Simulation summary

crystal & space group & system & functional & result & experimental value \\
\hline
α-iron & - & - & GGA-PBE & density of states within about 0.2 eV of the Fermi level 0.961 states/eV per atom; mean Fermi velocity 3.972 10⁵ m/s; spin polarisation near the Fermi level 47.89 %; largest spin moment on one atom 2.204 μB & ordered moment 2.2 μB (for Fe, neutron scattering) \\
Cu6GaSn & Pmm2 & - & PBEsol+D3(BJ) & density of states within about 0.2 eV of the Fermi level 0.281 states/eV per atom & - \\
β-cobalt aluminide & - & - & LDA+SOC & density of states within about 0.2 eV of the Fermi level 0.410 states/eV per atom; mean Fermi velocity 2.976 10⁵ m/s & - \\
AlFeLa2O6 & P4/mmm & at a pressure of 3 GPa & GGA-PBEsol & density of states within about 0.2 eV of the Fermi level 0.251 states/eV per atom; spin polarisation near the Fermi level -57.37 %; largest spin moment on one atom 2.047 μB & - \\
K2O4PbSi & Pmmm & - & PBE+D3(BJ) & density of states within about 0.2 eV of the Fermi level 0.256 states/eV per atom & - \\
Cu3Au-type Au3Pd & - & - & GGA-PBEsol & density of states within about 0.2 eV of the Fermi level 0.329 states/eV per atom; mean Fermi velocity 8.414 10⁵ m/s; shear modulus (Hill average) 30.34 GPa; Young's modulus (Hill average) 86.20 GPa; elastic constant C11 204.0 GPa; elastic constant C12 169.4 GPa & - \\
BNaPt3 & P6/mmm & - & LAK & density of states within about 0.2 eV of the Fermi level 0.284 states/eV per atom & - \\
HfN2Zr & P-6m2 & +1% axial strain along [1-100] at fixed cross-section & AM05 & density of states within about 0.2 eV of the Fermi level 0.268 states/eV per atom & - \\
N2WZr & P4/mmm & at a pressure of 4.5 GPa & GGA-PBEsol & density of states within about 0.2 eV of the Fermi level 0.493 states/eV per atom; mean Fermi velocity 6.358 10⁵ m/s & - \\
Br2Ni2OS & Pmm2 & at a pressure of 4.5 GPa & r2SCAN+rVV10 & density of states within about 0.2 eV of the Fermi level 0.356 states/eV per atom; spin polarisation near the Fermi level 75.25 %; largest spin moment on one atom 0.953 μB & - \\
AlV & P4/mmm & - & r²SCAN & density of states within about 0.2 eV of the Fermi level 0.625 states/eV per atom; mean Fermi velocity 3.918 10⁵ m/s & - \\
NRu4 & Pm-3m & - & GGA-PBE & density of states within about 0.2 eV of the Fermi level 1.168 states/eV per atom & - \\